First-principles data

NbSSe (P6_3mc) / rev-vdW-DF2 / E_f -1.05 eV atom⁻¹
Ge2SnSiO8 (P1) / LDA / E_f -2.03 eV atom⁻¹
InI (indium monoiodide) (Cmcm) / LDA (remark: doubtful: it includes the strain energy of another functional's geometry) / E_f -0.64 eV atom⁻¹; vs measured: formation enthalpy = -116.3 kJ/mol, or -0.6027 eV/atom (298 K)
Mg4TeSSe2 (I-42m) / PBEsol / E_f -1.15 eV atom⁻¹
Zr12Co2AlInSb2 (P-6) / PBEsol / E_f -0.47 eV atom⁻¹
Ag2CuNiIn8 (P422) / PBEsol / E_f -0.05 eV atom⁻¹
alpha-quartz germanium oxide / MS2 (remark: doubtful: it includes the strain energy of another functional's geometry) / E_f -1.61 eV atom⁻¹; vs measured: formation enthalpy = -554.6 kJ/mol (powder, 298 K, fluorine combustion calorimetry)
Ta3NbV2N6 (P3) / LDA / E_f -1.76 eV atom⁻¹
SnGeSe2 (P2_1/m), freestanding sheet, 1L / LDA / E_f -0.22 eV atom⁻¹
InGaAl2O6 (Cm) / PBE / E_f -2.28 eV atom⁻¹
PbSnSSe (Pmm2) / LDA (remark: doubtful: it includes the strain energy of another functional's geometry) / E_f -0.47 eV atom⁻¹
Sr4PdPb (Pmn2_1) / vdW-DF-cx (remark: doubtful: it includes the strain energy of another functional's geometry) / E_f -0.52 eV atom⁻¹
SnO2 (tin(IV) oxide) (Pbca) / PBE+D3 (remark: doubtful: it includes the strain energy of another functional's geometry) / E_f -1.44 eV atom⁻¹; vs measured: SnO2 (rutile, P42/mnm): formation enthalpy = -138.8 kcal/mol
Al3InN4 (Cmmm) / revPBE / E_f -0.50 eV atom⁻¹
2H-SiGe / r2SCAN (remark: doubtful: it includes the strain energy of another functional's geometry) / E_f 0.04 eV atom⁻¹
NaLiSc2Te4 (P4/mmm) / PBEsol (remark: doubtful: it includes the strain energy of another functional's geometry) / E_f -1.02 eV atom⁻¹
TiSnSe4 (P2/m) / PBE (remark: doubtful: it includes the strain energy of another functional's geometry) / E_f -0.65 eV atom⁻¹
Al5GaN6 (P31m) / SevenNet-l3i5+D3(BJ) (machine-learned potential) / E_f -1.39 eV atom⁻¹
PtSn4 (Ccce) / PET-OMAD-S (machine-learned potential) / E_f -0.33 eV atom⁻¹
SrBa2F6 (P-3m1) / SevenNet-0 (machine-learned potential) / E_f -3.88 eV atom⁻¹
Ni2Cu3 (R-3m) / RPBE (remark: doubtful: it includes the strain energy of another functional's geometry) / E_f 0.03 eV atom⁻¹
Al2NP (R3m) / PET-OMat-S (machine-learned potential) / E_f -0.70 eV atom⁻¹
Ir2MoWO10 (Cm) / LDA / E_f -1.73 eV atom⁻¹
Ba2CaPbTi4O12 (I4mm) / PBEsol / E_f -3.01 eV atom⁻¹